Simulation summary

crystal, symmetry, case, method, remark, result, lab value
Ta, Im-3m, at 4 GPa, PET-OMAD-S (machine-learned potential), -, shear modulus (Hill average) 27.79 GPa; Young's modulus (Hill average) 79.51 GPa; elastic constant C11 221.4 GPa; elastic constant C12 176.0 GPa; elastic constant C44 31.82 GPa; Poisson's ratio (Hill average) 0.431, "Ta (Im-3m): C44 82.5 GPa (at 25 °C, by ultrasonic pulse superposition, on a single crystal); Ta (bcc, Im-3m) at ambient pressure: shear modulus 69.2 GPa (polycrystal, 298 K), C11 261 GPa, C12 161 GPa (single crystal, 298 K), Poisson's ratio 0.342 (298 K); Ta (body-centered cubic, Im-3m) at ambient pressure: Young's modulus 186 GPa (298 K)"
VFe₂In intermetallic, Fm3̄m, -, PET-OMAD-S (machine-learned potential), -, shear modulus (Hill average) 78.51 GPa; Young's modulus (Hill average) 209.6 GPa; elastic constant C11 305.0 GPa; elastic constant C12 165.3 GPa; elastic constant C44 84.88 GPa; Poisson's ratio (Hill average) 0.335, -
MgO (magnesium oxide), -, -, DFT (LDA), -, shear modulus (Hill average) 136.2 GPa; Young's modulus (Hill average) 323.5 GPa; elastic constant C11 326.0 GPa; elastic constant C12 95.72 GPa; elastic constant C44 152.4 GPa, "shear modulus 130.8 GPa (periclase, single crystal, 298 K, Hill average from single-crystal moduli), Young's modulus 320 GPa (cubic), C11 297.08 GPa (single crystal, 298 K), C12 94 GPa, C44 148 GPa (single crystal, 293 K, ultrasonic)"
ordered Al₀.₅In₀.₅P, P4̄m2, -, DFT (PBE), -, shear modulus (Hill average) 38.34 GPa; Young's modulus (Hill average) 97.44 GPa; highest zone-centre vibration of the computed cell 398.4 cm⁻¹; energy of mixing from InP and AlP in the F-43m structure 15.57 meV/atom; Poisson's ratio (Hill average) 0.271; longitudinal speed of sound in a polycrystal 5.812 km/s, -
NiB (nickel monoboride), Pnma, -, PET-OMAD-S (machine-learned potential), -, shear modulus (Hill average) 110.8 GPa; Young's modulus (Hill average) 292.4 GPa; Poisson's ratio (Hill average) 0.320; longitudinal speed of sound in a polycrystal 7.548 km/s; transverse speed of sound in a polycrystal 3.883 km/s; elastic Debye temperature 651.2 K, -
SrPbSe2, P4/mmm, -, DFT (PBEsol), -, shear modulus (Hill average) 26.69 GPa; Young's modulus (Hill average) 67.72 GPa; highest zone-centre vibration of the computed cell 155.4 cm⁻¹; Poisson's ratio (Hill average) 0.269; longitudinal speed of sound in a polycrystal 3.617 km/s; transverse speed of sound in a polycrystal 2.034 km/s, -
C2 Hf1 Si1, P3m1, -, PET-OMat-S (machine-learned potential), -, shear modulus (Hill average) 52.98 GPa; Young's modulus (Hill average) 142.8 GPa; elastic constant C11 256.7 GPa; elastic constant C12 88.38 GPa; elastic constant C13 115.8 GPa; elastic constant C33 250.6 GPa, -
H1 In1 O2, Pmn2₁, -, PET-OMAD-S (machine-learned potential), -, shear modulus (Hill average) 67.15 GPa; Young's modulus (Hill average) 171.8 GPa; Poisson's ratio (Hill average) 0.279; longitudinal speed of sound in a polycrystal 5.960 km/s; transverse speed of sound in a polycrystal 3.297 km/s; elastic Debye temperature 508.7 K, -
C2 Ca1 Cd1 O6, R3̄, -, PET-OMAD-S (machine-learned potential), -, shear modulus (Hill average) 32.70 GPa; Young's modulus (Hill average) 87.48 GPa; highest zone-centre vibration of the computed cell 1391 cm⁻¹; energy of mixing from CaCO3 and CdCO3 in the R-3c structure -2.249 meV/atom; Poisson's ratio (Hill average) 0.338; longitudinal speed of sound in a polycrystal 5.895 km/s, -
ordered Ga₀.₅Al₀.₅Sb, C222, -, SevenNet-l3i5 (machine-learned potential), doubtful: the cell is unstable against strain in DFT, shear modulus (Hill average) 19.42 GPa; Young's modulus (Hill average) 51.82 GPa; Poisson's ratio (Hill average) 0.334; longitudinal speed of sound in a polycrystal 3.640 km/s; transverse speed of sound in a polycrystal 1.816 km/s; elastic Debye temperature 210.3 K, -
TiCu intermetallic, P4/mmm, with the lattice vectors of TiGa, MACE-MPA-0 (machine-learned potential), -, shear modulus (Hill average) 24.59 GPa; Young's modulus (Hill average) 66.77 GPa; elastic constant C11 88.47 GPa; elastic constant C12 73.59 GPa; elastic constant C13 67.92 GPa; elastic constant C33 109.6 GPa, unstrained TiCu (amorphous): Young's modulus 96.7 GPa (293 K)
Hg1 Se1 Te1 Zn1, R3m, -, Stillinger-Weber (force field), -, shear modulus (Hill average) 19.13 GPa; Young's modulus (Hill average) 51.47 GPa; elastic constant C11 77.24 GPa; elastic constant C12 41.55 GPa; elastic constant C13 42.50 GPa; elastic constant C33 94.39 GPa, -
MgCd2S3, P3m1, -, DFT (PBEsol), -, shear modulus (Hill average) 17.67 GPa; Young's modulus (Hill average) 48.31 GPa; elastic constant C11 90.44 GPa; elastic constant C12 48.84 GPa; elastic constant C13 42.61 GPa, -
beta-silver iodide, P6₃mc, -, DFT (PBEsol), -, shear modulus (Hill average) 6.33 GPa; Young's modulus (Hill average) 17.89 GPa; elastic constant C11 42.72 GPa; elastic constant C12 30.88 GPa; elastic constant C13 28.02 GPa, "shear modulus 4.4 GPa (β), Young's modulus 12 GPa (β), C11 29.3 GPa (wurtzite, 298 K), C12 21.3 GPa (β, single crystal, 298 K, constant electric field), C13 19.6 GPa (β, single crystal, 298 K, constant electric field)"
FeSi-type ruthenium monosilicide, P2₁3, -, PET-OMAD-S (machine-learned potential), -, shear modulus (Hill average) 90.74 GPa; Young's modulus (Hill average) 237.0 GPa; energy relative to the CsCl type structure 13.34 meV/atom; Poisson's ratio (Hill average) 0.306; longitudinal speed of sound in a polycrystal 6.241 km/s; transverse speed of sound in a polycrystal 3.301 km/s, -
diamond (carbon), -, 6 GPa, PET-OMAD-S (machine-learned potential), -, shear modulus (Hill average) 481.3 GPa; Young's modulus (Hill average) 1063 GPa; elastic constant C11 991.8 GPa; elastic constant C12 176.4 GPa; elastic constant C44 537.7 GPa; Poisson's ratio (Hill average) 0.105, "C (diamond, Fd-3m) at ambient pressure: shear modulus 535 GPa (Voigt-Reuss-Hill average), Young's modulus 1000 GPa (type IIa), C11 1076 GPa (single crystal, 293 K, ultrasonic), C12 124.8 GPa (single crystal, 13C isotope (99.2%)), C44 574 GPa (single crystal, 300 K, inelastic X-ray scattering), Poisson's ratio 0.07 (298 K)"
Cl3 H1 Na4, Pm3̄m, -, DFT (PBEsol), -, shear modulus (Hill average) 15.54 GPa; Young's modulus (Hill average) 38.58 GPa; highest zone-centre vibration of the computed cell 438.9 cm⁻¹; Poisson's ratio (Hill average) 0.241; longitudinal speed of sound in a polycrystal 4.790 km/s; transverse speed of sound in a polycrystal 2.797 km/s, -
Föppl-structure lithium peroxide, -, -, DFT (PBEsol), -, shear modulus (Hill average) 53.77 GPa; Young's modulus (Hill average) 131.3 GPa; elastic constant C11 174.0 GPa; elastic constant C12 59.88 GPa; elastic constant C13 15.22 GPa, -
NbWC (niobium tungsten carbide), P4/nmm, -, PET-MAD-S 1.6 (machine-learned potential), -, shear modulus (Hill average) 132.6 GPa; Young's modulus (Hill average) 342.9 GPa; elastic constant C11 412.2 GPa; elastic constant C12 208.1 GPa; elastic constant C13 183.8 GPa; elastic constant C33 512.7 GPa, -
rock-salt tantalum carbide, -, 2.5 GPa, PET-OMAD-S (machine-learned potential), -, shear modulus (Hill average) 159.0 GPa; Young's modulus (Hill average) 408.8 GPa; elastic constant C11 686.6 GPa; elastic constant C12 133.5 GPa; elastic constant C44 107.8 GPa; Poisson's ratio (Hill average) 0.286, "TaC (B1, Fm-3m) at ambient pressure: C11 550 GPa (single crystal, neutron data), C12 150 GPa (single crystal, neutron data), C44 153 GPa (single crystal, ultrasonics); TaC (Fm-3m) at ambient pressure: shear modulus 216 GPa (room-temperature experiment of Brown et al. 1966), Young's modulus 560 GPa, Poisson's ratio 0.24 (298 K)"
Cu₃Sc₂GaO₆ (copper scandium gallium oxide), C2/m, -, DFT (PBEsol), -, shear modulus (Hill average) 47.96 GPa; Young's modulus (Hill average) 130.2 GPa; highest zone-centre vibration of the computed cell 692.5 cm⁻¹; energy of mixing from CuGaO2 and CuScO2 in the R-3m structure 27.69 meV/atom; Poisson's ratio (Hill average) 0.357; longitudinal speed of sound in a polycrystal 6.498 km/s, -
KF, Fm-3m, at 5 GPa, DFT (PBE), -, shear modulus (Hill average) 20.71 GPa; Young's modulus (Hill average) 54.89 GPa; elastic constant C11 113.2 GPa; elastic constant C12 22.03 GPa; elastic constant C44 11.43 GPa, "KF (Fm-3m) at ambient pressure: Young's modulus 41 GPa, C11 64.85 GPa (single crystal, 298 K), C12 15.2 GPa (single crystal, 300 K), C44 12.32 GPa (single crystal, 300 K); KF (NaCl structure, Fm-3m) at ambient pressure: shear modulus 16.7 GPa (polycrystal, 298 K, Voigt-Reuss-Hill average of single-crystal constants, from single-crystal elastic constants)"
RbLuS₂ (rubidium lutetium sulfide), R3̄m, -, DFT (PBEsol), -, shear modulus (Hill average) 30.95 GPa; Young's modulus (Hill average) 76.61 GPa; elastic constant C11 94.51 GPa; elastic constant C12 24.50 GPa; elastic constant C13 27.19 GPa, -
Ru₂RhAl₃ intermetallic, P3̄m1, -, PET-OMAD-S (machine-learned potential), -, shear modulus (Hill average) 108.9 GPa; Young's modulus (Hill average) 276.6 GPa; highest zone-centre vibration of the computed cell 334.0 cm⁻¹; energy of mixing from RuAl and RhAl in the Pm-3m structure -30.32 meV/atom; Poisson's ratio (Hill average) 0.270; longitudinal speed of sound in a polycrystal 6.508 km/s, -
TaW₂ intermetallic, Fmmm, -, PET-OMAD-S (machine-learned potential), -, shear modulus (Hill average) 90.33 GPa; Young's modulus (Hill average) 242.1 GPa; Poisson's ratio (Hill average) 0.340; longitudinal speed of sound in a polycrystal 4.471 km/s; transverse speed of sound in a polycrystal 2.200 km/s; elastic Debye temperature 290.2 K, -
Ag₃Pb intermetallic, Pm3̄m, -, DFT (PBE), -, shear modulus (Hill average) 14.63 GPa; Young's modulus (Hill average) 40.87 GPa; highest zone-centre vibration of the computed cell 115.6 cm⁻¹; energy of mixing from Pb and Ag in the Fm-3m structure 86.29 meV/atom; Poisson's ratio (Hill average) 0.397; longitudinal speed of sound in a polycrystal 2.830 km/s, -
Ir (iridium), -, 8 GPa, PET-OMAD-S (machine-learned potential), -, shear modulus (Hill average) 278.1 GPa; Young's modulus (Hill average) 683.4 GPa; elastic constant C11 726.7 GPa; elastic constant C12 265.8 GPa; elastic constant C44 315.4 GPa; Poisson's ratio (Hill average) 0.228, "Ir (Fm-3m) at ambient pressure: shear modulus 200 GPa, C11 580 GPa (single crystal, 300 K), C44 256 GPa (single crystal, 300 K), Poisson's ratio 0.26; Ir (fcc, Fm-3m) at ambient pressure: Young's modulus 538 GPa, C12 242 GPa (298 K)"
GaAs (gallium arsenide), -, 6 GPa, DFT (PBEsol), -, shear modulus (Hill average) 45.23 GPa; Young's modulus (Hill average) 117.4 GPa; elastic constant C11 137.1 GPa; elastic constant C12 77.06 GPa; elastic constant C44 59.51 GPa, "GaAs (zinc blende, F-43m) at ambient pressure: C44 59.4 GPa; GaAs (zincblende, F-43m) at ambient pressure: shear modulus 48.8 GPa (isotropic polycrystal average), Young's modulus 120 GPa, C11 122.1 GPa, C12 53.72 GPa (single crystal, 298 K, adiabatic)"
KNaCl2, P4/mmm, -, DFT (PBEsol), -, shear modulus (Hill average) 11.77 GPa; Young's modulus (Hill average) 29.87 GPa; highest zone-centre vibration of the computed cell 202.0 cm⁻¹; energy of mixing from NaCl and KCl in the Fm-3m structure 42.35 meV/atom; Poisson's ratio (Hill average) 0.269; longitudinal speed of sound in a polycrystal 4.238 km/s, -
Sr2NH, R-3m, -, DFT (PBEsol), -, shear modulus (Hill average) 31.52 GPa; Young's modulus (Hill average) 76.45 GPa; elastic constant C11 107.9 GPa; elastic constant C12 26.75 GPa; elastic constant C13 20.09 GPa, -
ordered In₀.₅Al₀.₅N, P3m1, (0001) in-plane biaxial strain of -1.6%, DFT (PBEsol), -, shear modulus (Hill average) 76.31 GPa; Young's modulus (Hill average) 200.1 GPa; elastic constant C11 282.1 GPa; elastic constant C12 124.9 GPa; elastic constant C13 102.9 GPa, -
Al1 C1 N1 Ta1, P3m1, -, PET-MAD-S 1.6 (machine-learned potential), -, shear modulus (Hill average) 89.87 GPa; Young's modulus (Hill average) 234.9 GPa; elastic constant C11 330.7 GPa; elastic constant C12 97.17 GPa; elastic constant C13 153.3 GPa; elastic constant C33 374.1 GPa, -